According to r2SCAN+rVV10, Rb2Zn3O4 [C2/c] has an energy of formation of -1.60 eV per atom. At the r2SCAN level, tetragonal AcPdGe3 [No. 107] shows an energy of formation of -0.70 eV per atom. At the HSE06 level, tetragonal Rb2CdF4 [No. 139] shows a calculated least direct gap of 6.91 eV. According to our DFT code (PBEsol), Si: the Si(001) surface with 1 B and 4 Cl added, structure 3de7f1 has an energy from the start of -0.03 eV. According to r2SCAN, monoclinic FeCrF4 [No. 12] has a volume of 12.4 Å³ per atom. According to our DFT code (PBE), the TiC electrode on a bilayer dielectric of 1.8-nm-thick HfO2 and 0.77-nm-thick SiO2 with 1 nitrogen atom(s) in the oxygen plane and 4 hafnium atom(s) in the contact plane has a threshold voltage of -0.392 V, a channel charge of 16.9 10¹²/cm², an effective work function of 3.82 eV and a work of separation of 4.91 J/m². According to HSE06+D3, cubic NbICl [No. 216] has a volume of 23.4 Å³ per atom. At the r2SCAN+rVV10 level, cubic ThRh(310) [No. 221] shows a work function of 3.13 eV. According to VASP (PBE), ⅓ CF3 + ⅓ CH3 + ⅓ P on Si(111) at −0.5% strain has a grafting energy of 0.276 eV per site, an ionisation potential of 5.29 eV and an electron affinity of 4.77 eV. At the r2SCAN level, 1T-ZrS2 shows an energy of formation of -1.80 eV per atom. As measured, it has a formation enthalpy of -573 kJ/mol, or -1.98 eV/atom (powder, assessed value from the OECD NEA thermochemical review). According to HSE (25% exact exchange in Si, 33% in Ge) defect energies in mass action, Ge:Ga (N_Ga = 10^20.45 cm⁻³, T_growth = 600 °C) (remark: in holes, at the solubility limit) has a log10 of the doping limit per cm³ of 20.46. At the r2SCAN level, IrPt2B2 [R-3m] shows an energy of formation of -0.20 eV per atom. At the r2SCAN level, triclinic CsZnSnF5 [No. 2] shows a net moment of 0.00 μB per atom. According to r2SCAN, trigonal TiMoGeC [No. 156] has an energy of formation of -0.37 eV per atom. At the r2SCAN+rVV10 level, the (105) surface of CdBr [I4/mmm] (remark: perhaps lowered by a distortion) shows a surface energy of 0.22 J/m². At the DD-r2SCANH with spin-orbit coupling level, tetragonal Sr3Sc2O5Br2 [No. 139] shows an excess of the least direct gap over the band gap by DD-r2SCANH of 0.16 eV.